First-principles data

Pt₅S₃Se₅Te₂ (P3m1, No. 156)
functional: rVV10
E_form: -0.35 eV/atom

Sn₄PbTe₅ (R-3m, No. 166)
functional: PBEsol
E_form: -0.31 eV/atom

L10 IrTa
functional: HSE06
E_form: -0.73 eV/atom

KRhO2 (P-3m1)
functional: r2SCAN+D3(BJ)-ATM
E_form: -1.24 eV/atom

SrLiSb (P-6m2, No. 187)
functional: PBEsol
E_form: -0.88 eV/atom

TaTi₃N₂ (Imm2, No. 44)
functional: mBEEF
remark: doubtful: it includes the strain energy of another functional's geometry
E_form: -1.21 eV/atom

AuPd₆Pt (Fm-3m, No. 225)
functional: SevenNet-l3i5 (machine-learned potential)
E_form: -0.04 eV/atom

PdNi₂Cr (P4/mmm, No. 123)
functional: MACE-MPA-0 (machine-learned potential)
E_form: 0.02 eV/atom

Co₃AlGe₂ (P6/mmm, No. 191)
functional: HSE06
remark: doubtful: it includes the strain energy of another functional's geometry
E_form: -0.06 eV/atom

Sc6As3TeSe2 (C2/m)
functional: PET-MAD-S 1.6 (machine-learned potential)
E_form: -1.67 eV/atom

Sc₂TeS₂ (Cc, No. 9)
functional: r²SCAN
E_form: -1.87 eV/atom

Ga₂ZnSe₂S₂ (C2, No. 5)
functional: SCAN+rVV10
remark: doubtful: it includes the strain energy of another functional's geometry
E_form: -0.78 eV/atom

InPtRhHf (I-4m2, No. 119)
functional: r2SCAN+SOC
E_form: -0.87 eV/atom

potassium oxide (K₂O) (P4₂/mnm, No. 136)
functional: PBEsol
E_form: -1.04 eV/atom
expt.: K2O (antifluorite, Fm-3m): formation enthalpy = -363.2 kJ/mol (298 K)

Mo₂WTaC₄ (P2/m, No. 10)
functional: HSE06
E_form: -0.01 eV/atom

yttrium tantalate (YTaO₄) (I-4m2, No. 119)
functional: SCAN+rVV10
E_form: -3.52 eV/atom
expt.: YTaO4 (M' monoclinic, P2/c): formation enthalpy = -2067 kJ/mol (powder, 298 K, oxide melt solution calorimetry with literature oxide enthalpies)

YRe2Ga2C (P4/mmm)
functional: WC
remark: doubtful: it includes the strain energy of another functional's geometry
E_form: -0.29 eV/atom

WSTe (P-6m2)
functional: r2SCAN+D3(BJ)
E_form: -0.45 eV/atom

In₂Pd₃ (I4/mmm, No. 139)
functional: HSE06
E_form: -0.70 eV/atom

PbMg₂Se₄ (I-42m, No. 121)
functional: HSE06
E_form: -0.82 eV/atom

GaInScYN₄ (Pm, No. 6)
functional: r²SCAN
E_form: -0.96 eV/atom

IrRuZrSc (F-43m, No. 216)
functional: HSE06
E_form: -1.07 eV/atom

ZnCd3O4 (P-43m)
functional: PBEsol
E_form: -1.12 eV/atom

Zr₃Te₅Se (R3, No. 146)
functional: HSE06+D3(BJ)
E_form: -1.13 eV/atom